With PBEsol+D3(BJ), we obtain for rutile germanium dioxide a volume per atom of 9.4 Å3/atom. In the lab, GeO2 (P42/mnm) shows a volume of 9.23 Å³/atom (diffraction). Calculations on monoclinic GeHfN4Pb2 [Cm] with MACE-MPA-0 (machine-learned potential) yield a volume per atom of 16.9 Å3/atom. With MEAM (force field), we obtain for CoFe [Cmmm] (+4.5% uniaxial strain along [100]) a volume per atom of 11.5 Å3/atom. When unstrained CoFe (Pm-3m) is measured, the volume is 11.66 Å³/atom (diffraction). With DFT (PBE), we obtain for trigonal CdSSeZn [P3m1] a volume per atom of 24.8 Å3/atom. Calculations on ZrWSe3Te [P3m1] with PBE+D3(BJ) yield a volume per atom of 22.6 Å3/atom. With vdW-DF-C09, we obtain for rhombohedral WC (tungsten carbide) [R3m] a volume per atom of 10.4 Å3/atom. Measurements on WC (P-6m2) find a volume of 10.38 Å³/atom (300 K, diffraction). With PBE+U, we obtain for LiMg6MnO8 [P4/mmm] a volume per atom of 9.6 Å3/atom. With r²SCAN+D3(BJ)-ATM, we obtain for wurtzite ZnO [P63mc] (-2% uniaxial strain along [1-100]) a volume per atom of 11.7 Å3/atom. Experiment gives unstrained ZnO (P63mc) a volume of 11.80 Å³/atom (diffraction). Calculations on B2 rhodium aluminide [Pm-3m] with DFT (PBEsol) yield a volume per atom of 13.3 Å3/atom. With PET-MAD-S 1.6 (machine-learned potential), we obtain for PbSn2 [P2] a volume per atom of 29.3 Å3/atom. Calculations on rhombohedral F3O4PSn3 [R3] with vdW-DF-cx yield a volume per atom of 15.9 Å3/atom. Experimentally, F3O4PSn3 (R3) has a volume of 17.34 Å³/atom (diffraction). With DFT (PBE), we obtain for tetragonal Al6CuPt2 [I4/mmm] a volume per atom of 17.1 Å3/atom.